HSE06 run on Cd5SeTe4 (R3m, #160), -1% biaxial strain in the (0001) plane finished: theoretical smallest direct gap = 1.218 eV, energy relative to the unstrained cell = 1.612 meV/atom, mean in-plane stress, positive in tension = -0.765 GPa; vs expt.: unstrained Cd5SeTe4 (alloy, F-43m): band gap = 1.43 eV (photoluminescence)